How well do first-principles methods describe MgH4C4O6 (C2/c)?

Volume: calculated: DFT-r2SCAN 9.48 Å³/atom | measured: 9.47 Å³/atom (293 K, diffraction)